Computed values

According to DFT-PBE, tetragonal Cs<sub>5</sub>GdO<sub>4</sub> (space group I-4) has a heat of formation of -1.60 eV atom⁻¹.
According to r2SCAN+rVV10, tetragonal MnReO<sub>2</sub>Cl<sub>4</sub> (space group I4/m) has a heat of formation of -1.35 eV atom⁻¹.
According to r2SCAN+rVV10, monoclinic VI<sub>2</sub> (space group P2/m) has a net magnetization of 1.00 μB/atom.
According to r2SCAN+U, Cs2MnF4 (space group Pnma) has a V/N of 22.5 Å^3/atom.
At the the RPA on the volume (on PBEsol's orbitals) level, cubic BeAl<sub>2</sub>S<sub>4</sub> (space group Fd-3m) shows an equilibrium volume V<sub>0</sub> within the random phase approximation (RPA) of 16.37 Å^3/atom.
At the r2SCAN+rVV10 level, monoclinic Na<sub>2</sub>RuIrO<sub>6</sub> (space group P2<sub>1</sub>/c) shows a V/N of 10.5 Å^3/atom.
At the DFT (r2SCAN) level, Au4In3Sn5 (space group P21) shows a V/N of 24.5 Å^3/atom.
According to DFT-PBE, trigonal LiAl<sub>2</sub>B<sub>2</sub> (space group P3m1) has a net magnetization of 0.00 μB/atom.
According to DFT (r2SCAN), orthorhombic CsYNb<sub>2</sub>O<sub>7</sub> (space group Amm2) has a density ρ of 5.05 g/cm3 and a cohesive energy of 6.44 eV atom⁻¹.
According to r2SCANh, monoclinic TiO<sub>2</sub> (space group C2) has a calculated band gap E<sub>g</sub> of 4.04 eV. Experiment gives TiO2 (phase not stated) a band gap of 3.2 eV (pure).
According to r2SCAN+rVV10, orthorhombic SrAl<sub>2</sub>Se<sub>4</sub> (space group Cccm) has a shear modulus μ of 23 GPa and a tensile modulus of 57 GPa.
According to DFT (r2SCAN), Ag2Nb4O11 (space group Cm) has a net magnetization of 0.00 μB/atom.
According to r2SCAN+rVV10, rhombohedral RbLuO<sub>2</sub> (space group R-3m) has a K<sub>0</sub> of 98 GPa.
According to DFT (r2SCAN), Cs2BiInI6 (space group I4/m) has a heat of formation of -1.06 eV atom⁻¹.
According to DFT (r2SCAN), hexagonal K<sub>2</sub>CO<sub>3</sub> (space group P-62m) has a heat of formation of -1.89 eV atom⁻¹. When K2CO3 (monoclinic, P21/c) is measured, the formation enthalpy is -273.93 kcal/mol, or -1.9798 eV/atom.
According to DFT (r2SCAN), tetragonal Ti<sub>5</sub>GeTe<sub>2</sub> (space group I4/mcm) has a shear modulus μ of 62 GPa and a tensile modulus of 161 GPa.
According to r2SCAN+rVV10, cubic Bi<sub>2</sub>O<sub>3</sub> (space group Fd-3m) has a K<sub>0</sub> of 41 GPa. As measured, Bi2O3 (alpha, monoclinic, P21/c) has a bulk modulus of 85.4 GPa (powder, 300 K, high-pressure synchrotron XRD).
According to DFT (r2SCAN), tetragonal LiLaMnGe<sub>2</sub> (space group I-4m2) has a heat of formation of -0.66 eV atom⁻¹.
At the DFT-PBE level, orthorhombic EuIr<sub>5</sub>P<sub>3</sub> (space group Cmcm) shows a net magnetization of 0.00 μB/atom.
According to DFT (r2SCAN), triclinic Ag<sub>3</sub>VO<sub>4</sub> (space group P-1) (no spin) has a V/N of 14.2 Å^3/atom. As measured, Ag3VO4 (C2/c) has a volume of 14.55 Å³/atom (153 K, diffraction).
According to r2SCAN+rVV10, tetragonal TlOCl (space group P4/nmm) has a V/N of 16.9 Å^3/atom.
At the hybrid DFT (HSE06) level, half-Heusler TaCoSn (space group F-43m) shows a calculated band gap E<sub>g</sub> of 1.53 eV.
At the hybrid DFT (HSE06) level, KTmS2 (space group R-3m) shows a heat of formation of -2.08 eV atom⁻¹.
At the DFT (r2SCAN) level, hexagonal KPd<sub>3</sub>Pb<sub>2</sub> (space group P6/mmm) shows a V/N of 23.2 Å^3/atom.